crystal & space group & theory & remark & formation enthalpy [eV per atom] & experiment \\
\hline
TiMo$_2$Cu & F$\bar{4}$3m & MS1 & - & 0.05 & - \\
Mg2TiSnO6 & R3 & r2SCAN & - & -2.75 & - \\
SrMgTaPt$_2$ & I$\bar{4}$m2 & HSE06 & - & -0.61 & - \\
In$_5$As$_3$S$_2$O & Pmm2 & PBEsol & - & -0.43 & - \\
BaHSBr & P63mc & HSE06 & - & -1.59 & - \\
half-Heusler TaIrGe & - & MS2 & doubtful: it includes the strain energy of another functional's geometry & -0.59 & - \\
TiRu$_2$AgAl$_2$ & Cmmm & HSE06 & - & -0.60 & - \\
Co$_2$MoSi$_3$ & P$\bar{4}$m2 & HSE06 & - & -0.24 & - \\
Au$_3$Al$_2$ & I4/mmm & PET-OMAD-S (machine-learned potential) & - & -0.35 & - \\
Rh$_2$AgSn & Fm$\bar{3}$m & PET-MAD-S 1.6 (machine-learned potential) & - & -0.24 & - \\
Ni2In3 & P-3m1 & HSE06 & - & -0.26 & formation enthalpy = -104 kJ/mol (at 298 K) \\
Ge11C5 & P3m1 & vdW-DF-cx & doubtful: it includes the strain energy of another functional's geometry & 1.04 & - \\
Pb$_2$Hg$_4$STe$_5$ & P3m1 & SOGGA & - & -0.08 & - \\
Cu$_2$Al$_2$SO$_3$ & Cm & HSE06 & doubtful: it includes the strain energy of another functional's geometry & -1.70 & - \\
Nb$_2$V$_2$C$_3$ & R3m & PBEsol & - & -0.51 & - \\
GeSSe & I212121 & LDA & doubtful: it relaxed to a cell whose proportions differ from the given one's by over 8% & -0.30 & - \\
Co2Cd2Ge & P-3m1 & TPSS & doubtful: it includes the strain energy of another functional's geometry & 0.07 & - \\
RhCu$_2$Al$_2$ & P3m1 & PET-MAD-S 1.6 (machine-learned potential) & - & -0.39 & - \\
K$_2$Na$_2$MgZn$_3$P$_4$ & Fmm2 & PET-MAD-S 1.6 (machine-learned potential) & - & -0.60 & - \\
MgCu$_2$SiS$_2$Se$_2$ & Fmm2 & SOGGA11 & doubtful: it includes the strain energy of another functional's geometry & -0.50 & - \\
ordered YSb$_{0.2}$As$_{0.8}$ & Immm & LDA & doubtful: it includes the strain energy of another functional's geometry & -1.53 & - \\
Mg2Sc2Ni & I4/mmm & MACE-MPA-0 (machine-learned potential) & - & -0.24 & - \\
SrIrAs & P6$_3$/mmc & PBEsol & - & -0.65 & - \\
η-Hf3N2 & R-3m & HSE06+D3(BJ) & - & -1.66 & - \\